We ran DFT (r2SCAN) on nickel tellurite (space group Pnma, #62) and found that its largest atomic moment is 1.63 μB, its magnetisation is 0.00 T and its lead of parallel spins over the best other order is -40 meV per magnetic atom. Experiment gives NiTeO3 (Pnma) an ordered moment of 1.88 μB (for Ni, along b, 2.5 K, neutron powder diffraction).
When Ba1 Co2 O5 Sr1 (space group P4/mmm, #123) is calculated with r2SCAN+U, the largest atomic moment is 2.79 μB, the magnetisation is 0.00 T and the lead of parallel spins over the best other order is -196 meV per magnetic atom.
We ran r2SCAN+rVV10 on Co1 K1 P1 (space group P4/nmm, #129) and found that its largest atomic moment is 0.43 μB, its magnetisation is 0.00 T, its size of the spin polarisation at Fermi level is 0.0 % and its lead of parallel spins over the best other order is -5 meV per magnetic atom.
We ran DFT (PBE) on Ba1 Br6 Cs2 V1 (space group P2$_1$/c, #14) and found that its largest atomic moment is 2.53 μB, its magnetisation is 0.00 T and its lead of parallel spins over the best other order is -2 meV per magnetic atom.
We ran DFT (r2SCAN) on As2 Ti1 V1 (space group P$\bar{3}$m1, #164) and found that its largest atomic moment is 1.85 μB, its magnetisation is 0.00 T, its size of the spin polarisation at Fermi level is 0.0 % and its lead of parallel spins over the best other order is -115 meV per magnetic atom.
When BaTcI6 (space group R-3m) is calculated with r2SCAN+rVV10, the largest atomic moment is 2.28 μB, the magnetisation is 0.00 T and the lead of parallel spins over the best other order is -17 meV per magnetic atom.
We ran DFT (PBE) on Ag1 F4 Mn1 (space group P2$_1$/c, #14) and found that its largest atomic moment is 3.20 μB, its magnetisation is 0.53 T and its lead of parallel spins over the best other order is 1 meV per magnetic atom.
When Fe1 Na2 S4 Sc1 (space group P2/m, #10) is calculated with DFT (r2SCAN), the largest atomic moment is 3.85 μB, the magnetisation is 0.00 T and the lead of parallel spins over the best other order is -52 meV per magnetic atom.
When Au1 Be2 Cr1 O4 (space group R$\bar{3}$m, #166) is calculated with r2SCAN+U, the largest atomic moment is 2.38 μB, the magnetisation is 0.00 T and the lead of parallel spins over the best other order is -73 meV per magnetic atom.
When CaFe2O4 (space group Pnma) is calculated with r2SCAN+U, the largest atomic moment is 3.97 μB, the magnetisation is 0.00 T and the lead of parallel spins over the best other order is -96 meV per magnetic atom. Measurements on it find an ordered moment of 4 μB (for Fe, 4.2 K).
We ran r2SCAN+U on Ir1 Ni1 O3 (space group P$\bar{1}$, #2) and found that its largest atomic moment is 1.63 μB and its magnetisation is 0.00 T.
When LiMnCrF6 (space group P2/c) is calculated with DFT (PBE), the largest atomic moment is 4.04 μB, the magnetisation is 0.70 T and the lead of parallel spins over the best other order is 5 meV per magnetic atom. When LiMnCrF6 (phase not stated) is measured, the saturation moment per atom is 0.456 μB (4.2 K).
When spinel MgTi$_2$O$_4$ is calculated with DFT (r2SCAN) (remark: the magnetic order is undecided), the largest atomic moment is 0.65 μB.
When F1 S1 Zr1 (space group P4/nmm, #129) is calculated with DFT (PBE), the largest atomic moment is 0.25 μB, the magnetisation is 0.12 T, the size of the spin polarisation at Fermi level is 55 % and the lead of parallel spins over the best other order is 8 meV per magnetic atom.
When Mn1 Nb1 O4 (space group I$\bar{4}$m2, #119) is calculated with DFT (r2SCAN), the largest atomic moment is 1.84 μB and the magnetisation is 0.33 T.
When Br2 Ni2 Te1 (space group R3m, #160) is calculated with DFT (r2SCAN), the largest atomic moment is 1.22 μB and the magnetisation is 0.00 T.
When cupric chloride (space group P2$_1$/c, #14) is calculated with DFT (r2SCAN), the largest atomic moment is 0.49 μB, the magnetisation is 0.00 T and the lead of parallel spins over the best other order is -58.1 meV per magnetic atom. Measurements on CuCl2 (C2/m) find an ordered moment of 0.5 μB (for Cu, at 2 K, by neutron diffraction, on a powder).
We ran r2SCAN+U on Mn4Al5Cr3O16 (space group Pm) and found that its largest atomic moment is 4.14 μB, its magnetisation is 0.28 T and its lead of parallel spins over the best other order is -37 meV per magnetic atom.
We ran r2SCAN+U on F9 Ni2 Zn1 (space group P1, #1) and found that its largest atomic moment is 0.93 μB, its magnetisation is 0.09 T and its lead of parallel spins over the best other order is 3 meV per magnetic atom.
When F6 Mn1 Pd1 (space group Fm$\bar{3}$m, #225) is calculated with DFT (PBE), the largest atomic moment is 2.63 μB, the magnetisation is 0.47 T and the lead of parallel spins over the best other order is 49.6 meV per magnetic atom.
When Ce1 N1 O3 W1 (space group Cc, #9) is calculated with r2SCAN+rVV10 (remark: the magnetic order is undecided), the largest atomic moment is 0.94 μB, the magnetisation is 0.14 T and the lead of parallel spins over the best other order is 1 meV per magnetic atom.
When Mn3ReO6 (space group P21/c) is calculated with r2SCAN+rVV10, the largest atomic moment is 4.02 μB, the magnetisation is 0.10 T, the size of the spin polarisation at Fermi level is 53 % and the lead of parallel spins over the best other order is -58 meV per magnetic atom. Experimentally, Mn3ReO6 (P21/c) has an ordered moment of 4.5 μB (for Mn, 10 K, powder neutron diffraction).
When Cd1 Ga1 Sc2 (space group Fm$\bar{3}$m, #225) is calculated with DFT (r2SCAN) (remark: the magnetic order is undecided), the largest atomic moment is 0.10 μB, the magnetisation is 0.04 T, the size of the spin polarisation at Fermi level is 6 % and the lead of parallel spins over the best other order is 0.6 meV per magnetic atom.
When TlPdBr3 (space group Cmcm) is calculated with r2SCAN+rVV10, the largest atomic moment is 0.95 μB, the magnetisation is 0.00 T and the lead of parallel spins over the best other order is -107 meV per magnetic atom.
When H1 K1 Mn1 O10 P3 (space group P$\bar{1}$, #2) is calculated with r2SCAN+U (remark: the magnetic order is undecided), the largest atomic moment is 3.39 μB, the magnetisation is 0.00 T and the lead of parallel spins over the best other order is 0.0 meV per magnetic atom.
When Au1 Ce1 Sn1 (space group F$\bar{4}$3m, #216) is calculated with DFT (r2SCAN), the largest atomic moment is 0.98 μB, the magnetisation is 0.00 T and the lead of parallel spins over the best other order is -3 meV per magnetic atom.
When B1 Fe1 Re1 (space group Pnma, #62) is calculated with DFT (r2SCAN), the largest atomic moment is 2.35 μB, the magnetisation is 0.00 T, the size of the spin polarisation at Fermi level is 0.0 % and the lead of parallel spins over the best other order is -12 meV per magnetic atom.
We ran DFT (r2SCAN) on Ge1 Ti1 Yb1 (space group P4/nmm, #129) and found that its largest atomic moment is 0.78 μB, its magnetisation is 0.24 T, its size of the spin polarisation at Fermi level is 66 % and its lead of parallel spins over the best other order is 9 meV per magnetic atom.
When Ag1 Cl6 Cs2 Mo1 (space group Fm$\bar{3}$m, #225) is calculated with DFT (r2SCAN), the largest atomic moment is 2.08 μB, the magnetisation is 0.00 T and the lead of parallel spins over the best other order is -3 meV per magnetic atom.
We ran r2SCAN+U on Cl5 Mn1 Rb2 (space group Cmc2$_1$, #36) and found that its largest atomic moment is 3.78 μB, its magnetisation is 0.19 T and its lead of parallel spins over the best other order is 1 meV per magnetic atom.
We ran r2SCAN+rVV10 on gadolinium(III) hydroxide (space group Cmcm, #63) and found that its largest atomic moment is 6.87 μB, its magnetisation is 0.00 T and its lead of parallel spins over the best other order is -0.7 meV per magnetic atom. Experiment gives Gd(OH)3 (P63/m) a saturation moment per atom of 0.9986 μB (powder, in a saturating field, 2 K, SQUID magnetisation).
When Cl6 Gd1 Na1 Rb2 (space group Fm$\bar{3}$m, #225) is calculated with r2SCAN+rVV10 (remark: the magnetic order is undecided), the largest atomic moment is 6.94 μB, the magnetisation is 0.27 T and the lead of parallel spins over the best other order is 0.0 meV per magnetic atom.